vdW-DF3-opt1 run on ordered ZrS1.75Te0.25 [#160] (remark: doubtful: the gap is so narrow that the bands may be crossed or inverted) finished: calculated Eg^dir = 0.070 eV
GGA-PBEsol run on Ti-Au-Zn compound TiAuZn2 [#123] finished: enthalpy of formation = -0.25 eV atom⁻¹
MS-PBEl run on Ta-W compound TaW [#65] finished: density of states within about 0.2 eV of the Fermi energy = 0.722 states/eV per atom, mean magnitude of the group velocity on the Fermi surface = 6.733 10⁵ m/s
GGA-PBEsol run on Cu2ZnPbS4 [I-42m] (remark: without LO-TO splitting) finished: highest optical phonon frequency at Γ = 316 cm^-1
r2SCAN+D3(BJ)-ATM run on HfTi2SiC4 [#156], +0.8% biaxial strain parallel to (0001) finished: lowest optical-branch frequency at the BZ center (negative for an imaginary mode) = 80.67 cm^-1
PET-OMat-S (machine-learned potential) run on palladium platinum selenide Pd2PtSe6 [#148] (remark: doubtful: it includes the strain energy of another functional's geometry) finished: E_mix (ref. PdSe2 and PtSe2, both P-3m1) = 1.972 meV/atom
Stillinger-Weber (force field) run on ordered Cd0.8Zn0.2S0.2Se0.8 [#160] finished: atomic volume = 26.0 A^3/atom
GGA-PBEsol run on ordered Cd0.25Zn0.25Hg0.5S0.25Te0.75 [#38], under biaxial strain of -2.4% in the (001) plane, other dimensions fixed finished: energy relative to the unstrained structure = 11.75 meV/atom, direction-averaged in-plane stress σip (positive for tension) = -2.736 GPa
r2SCAN meta-GGA run on ordered Cs0.8K0.2H [#166] (remark: doubtful) finished: directional harmonic mean hole mass ⟨1/mh*⟩⁻¹ = 0.795 m0
GGA-PBEsol run on scandium lead titanium oxide Sc2PbTiO6 [#146] (remark: without LO-TO splitting) finished: highest optical phonon frequency at Γ = 676 cm^-1
GFN1-xTB (tight binding) run on WMo3SSe7 [P3m1] (remark: doubtful: it relaxed to a cell whose proportions differ from the given one's by over 8%) finished: atomic volume = 19.5 A^3/atom
rev-vdW-DF2 run on potassium nickel selenide KNi2Se2 [#139], P = 8 GPa finished: density of states within about 0.2 eV of the Fermi energy = 0.987 states/eV per atom
r2SCAN meta-GGA run on ordered Mg0.5Cd0.5S0.25Te0.75 [#8], P = 1.5 GPa (remark: without LO-TO splitting) finished: highest optical phonon frequency at Γ = 308 cm^-1
r2SCAN meta-GGA run on LaSbS2F2 [#31], +2.25% biaxial strain parallel to (001) (remark: without LO-TO splitting) finished: highest optical phonon frequency at Γ = 386 cm^-1
PET-OMat-S (machine-learned potential) run on Ni-Sn compound NiSn2 [#225] finished: lowest optical-branch frequency at the BZ center (negative for an imaginary mode) = 130.1 cm^-1
r2SCAN meta-GGA run on Hf-Cr compound Hf5Cr [#65] finished: lowest optical-branch frequency at the BZ center (negative for an imaginary mode) = -82.36 cm^-1
AM05 run on Mg-Nb-Ir compound MgNb2Ir3 [#123] finished: enthalpy of formation = -0.44 eV atom⁻¹
non-SCC DFTB (tight binding) run on SiO2 [C2], -1.6% biaxial strain in the (010) plane finished: atomic volume = 13.8 A^3/atom; vs lab value: unstrained SiO2 (P3221): volume 12.55 Å³/atom (diffraction)
r2SCAN+D3(BJ) run on ordered Cs0.2Rb0.8F [#12] (remark: doubtful: it includes the strain energy of another functional's geometry) finished: enthalpy of formation = -2.91 eV atom⁻¹
GGA-PBEsol run on CaHfSi2O7 [C2] finished: enthalpy of formation = -3.17 eV atom⁻¹
r2SCAN meta-GGA run on Sc-Zn-Al compound Sc2ZnAl3 [#194] finished: atomic volume = 17.6 A^3/atom
r2SCAN meta-GGA run on cristobalite-type PNO [#24], under uniaxial strain of -0.8% in the [100] direction finished: longest center-to-vertex distance in the P coordination polyhedron = 1.595 Å, average strain perpendicular to the loading direction = 0.028 %
DFT-LDA run on ordered In0.2Al0.8P [#82] finished: atomic volume = 21.0 A^3/atom
MS0 run on P2Se5 [Fdd2] (remark: doubtful: it includes the strain energy of another functional's geometry) finished: enthalpy of formation = -0.03 eV atom⁻¹
r2SCAN meta-GGA run on ordered Mg0.5Zn0.5Hf0.25Zr1.75 [#107] (remark: without LO-TO splitting) finished: highest optical phonon frequency at Γ = 236 cm^-1
r2SCAN meta-GGA run on Ta2CSi [#31] finished: resistivity ρ at 300 K = 37.2 micro-ohm cm
MS1 run on Li-Nb-Rh-Ga compound LiNbRhGa [#216] finished: enthalpy of formation = -0.60 eV atom⁻¹
r2SCAN meta-GGA run on barium cadmium oxide Ba2CdO3 [#15] finished: atomic volume = 19.2 A^3/atom
r2SCAN meta-GGA run on zinc-blende GaN [F-43m], +4.5% shear strain between [110] and [001] finished: avg. NN distance rNN = 1.931 Å, minimum first-shell distance around Ga = 1.931 Å, longest center-to-vertex distance in the Ga coordination polyhedron = 1.966 Å
rVV10 run on POFCl2 [#14] finished: lowest optical-branch frequency at the BZ center (negative for an imaginary mode) = 23.84 cm^-1
vdW-DF-C09 run on Mg4Cu3In [P4/mmm] finished: enthalpy of formation = -0.04 eV atom⁻¹
HSE06 hybrid DFT run on IrRhPt4Al4 [C2/m] finished: atomic volume = 15.0 A^3/atom